Calculated properties

cubic silver phosphate, ε_biax = +2.25% in the (001) plane
functional: r²SCAN
average volume per atom: 13.8 Å^3/atom
measured: unstrained Ag3PO4 (P-43n): volume = 13.68 Å³/atom (diffraction)

C7H7NO3S in P-1, P = 6 GPa
functional: GW (G₀W₀@r2SCAN)
calculated band gap Eg: 3.61 eV